DFT results

* zinc-blende Si0.5Ge0.5, (110)-oriented surface, H-terminated 15.9 Å slab: r²SCAN E_vac − E_CBM 3.45 eV
* β-Ge3N4 in P63/m: PBEsol mean electronic dielectric constant ε∞ 5.186, direction-averaged n(0) 2.277, linear birefringence (e-ray index minus o-ray index) 0.026 [lab value: Ge3N4 (Fd-3m): refractive index = 2.4 (Brillouin scattering combined with laser ultrasonics)]
* CaCeZr2O7 in Imma, point defect Sb_{Zr} (site 2 of 2), sublattice concentration 1/8: MACE-MPA-0 (machine-learned potential) ΔE_sub 4.74 eV
* ordered Mg0.5Zn0.5O in P3m1, neutral point defect V_{O} (next to 4 Zn), 32-atom cell, μi = μi(pure element): PBEsol defect formation enthalpy ΔHf 3.94 eV
* ordered Mg0.25Zn0.75O in Pm: PBEsol computed VBM–CBM gap 1.24 eV [lab value: Mg0.25Zn0.75O (alloy, P63mc): band gap = 3.83 eV (film, optical absorption)]
* TaVC in P3m1, neutral point defect Ta_{V}, 27-atom supercell: LDA density of electronic states g(E) within roughly 0.4 eV on either side of the Fermi level 0.507 states/eV per atom
* Ag9In2Sn in P-3m1: MACE-MPA-0 (machine-learned potential) incompressibility 68 GPa
* pyrite-type PdS2 in Pa-3: MACE-MPA-0 (machine-learned potential) heat of formation -0.20 eV atom⁻¹ [lab value: PdS2 (Pbca): formation enthalpy = -78 kJ/mol (give or take 0.044, at 298 K)]